DFT results

Li₃Sn (Fm3̄m), at 3 GPa by r2SCAN (remark: without LO-TO splitting) -> highest zone-center phonon 394 cm⁻¹
LiAgGa2S4 (I-4), on the lattice of LiAgGa2Se4 by PBEsol (remark: without LO-TO splitting) -> highest zone-center phonon 300 cm⁻¹
Ca₄Se₃Te (I4/mmm) by PBEsol (remark: without LO-TO splitting) -> highest zone-center phonon 233 cm⁻¹
trigonal iron thiogallate by r2SCAN+rVV10 (remark: without LO-TO splitting) -> highest zone-center phonon 452 cm⁻¹
Sc₅FeSe₆ (P3̄1m), on the lattice of Sc5FeTe6 by PBEsol (remark: without LO-TO splitting) -> highest zone-center phonon 193 cm⁻¹
chromium dinitride (CrN₂) (P6̄m2) by PET-OMat-S+D3(BJ) (machine-learned potential) (remark: without LO-TO splitting) -> highest zone-center phonon 1151 cm⁻¹
YRhPt (Imma) by MACE-MPA-0 (machine-learned potential) (remark: without LO-TO splitting) -> highest zone-center phonon 231 cm⁻¹
VRh (P2/m), +2% biaxial strain in the (001) plane, other dimensions held by PBEsol (remark: without LO-TO splitting) -> highest zone-center phonon 280 cm⁻¹
La6As2PSb3 (C2/m) by PBEsol (remark: without LO-TO splitting) -> highest zone-center phonon 207 cm⁻¹
WPd₃ (I4/mmm), -1% uniaxial strain along [110] by HSE06 (remark: without LO-TO splitting) -> highest zone-center phonon 245 cm⁻¹
MgCd₂HgSe₄ (I4̄2m) by r2SCAN (remark: without LO-TO splitting) -> highest zone-center phonon 282 cm⁻¹
TlSbF₄ (C2), +2% biaxial strain in the (001) plane by r2SCAN (remark: without LO-TO splitting) -> highest zone-center phonon 519 cm⁻¹
YScO₄ (Cm) by PBEsol (remark: without LO-TO splitting) -> highest zone-center phonon 903 cm⁻¹
KCoO₂ (P4/nmm) by HISS (remark: not the ground state; without LO-TO splitting) -> highest zone-center phonon 849 cm⁻¹
ScGaIn₂S₆ (Pm) by r2SCAN (remark: without LO-TO splitting) -> highest zone-center phonon 404 cm⁻¹
K2Na2MgZn3P4 (Fmm2), +3% uniaxial strain along [100] by HSE06 (remark: without LO-TO splitting) -> highest zone-center phonon 337 cm⁻¹
Sn₃Pb₃Si₂ (P3m1) by LDA (remark: without LO-TO splitting) -> highest zone-center phonon 417 cm⁻¹
InGaI₆ (C2), on the lattice of InGaAt6 by HSE06+D3(BJ) (remark: without LO-TO splitting) -> highest zone-center phonon 177 cm⁻¹
CaLa₂CrO₆ (R3̄) by MACE-MPA-0 (machine-learned potential) (remark: without LO-TO splitting) -> highest zone-center phonon 614 cm⁻¹
AlBiO₄ (Cmmm) by PBEsol (remark: without LO-TO splitting) -> highest zone-center phonon 690 cm⁻¹
Hf₄PbGeAs₆ (I4̄2m) by PBEsol (remark: without LO-TO splitting) -> highest zone-center phonon 256 cm⁻¹
GeSi₃C₄ (P4̄m2), +1.5% uniaxial strain along [001] by r2SCAN (remark: without LO-TO splitting) -> highest zone-center phonon 905 cm⁻¹
MgZn₆Se₇ (R3m) by r2SCAN (remark: without LO-TO splitting) -> highest zone-center phonon 332 cm⁻¹
Hg₆ZnS₂Se₅ (R3m), on the lattice of Cd6ZnS2Se5 by PET-OMAD-S (machine-learned potential) (remark: without LO-TO splitting) -> highest zone-center phonon 266 cm⁻¹
MoPtAl₂ (P4/mmm), on the lattice of MoCuAl2 by PBEsol (remark: doubtful: differences from other cells or methods may come from unequal k-meshes, smearings or other settings; without LO-TO splitting) -> highest zone-center phonon 386 cm⁻¹
boron nitride (BN) (P6̄m2), +1% uniaxial strain along [0001] by vdW-DF-cx (remark: without LO-TO splitting) -> highest zone-center phonon 1386 cm⁻¹; vs experiment: unstrained BN (hexagonal, AA' stacking, P63/mmc): highest zone-centre phonon 1367 cm⁻¹ (infrared spectroscopy)
CuAlBi (P6₃mc) by HSE06 (remark: without LO-TO splitting) -> highest zone-center phonon 230 cm⁻¹
NbSnS₂Se₂ (P6̄m2), at 0.5 GPa by rVV10 (remark: without LO-TO splitting) -> highest zone-center phonon 348 cm⁻¹
Cd₂Hg₂Zn₃Te₇ (R3m) by r2SCAN (remark: without LO-TO splitting) -> highest zone-center phonon 189 cm⁻¹
GaGeP (P3m1) by HSE06 (remark: without LO-TO splitting) -> highest zone-center phonon 384 cm⁻¹
AgScS₂ (P4̄m2) by r2SCAN (remark: without LO-TO splitting) -> highest zone-center phonon 341 cm⁻¹
thortveitite-type indium digermanate (C2/m), +1% biaxial strain in the (001) plane by PBEsol (remark: without LO-TO splitting) -> highest zone-center phonon 972 cm⁻¹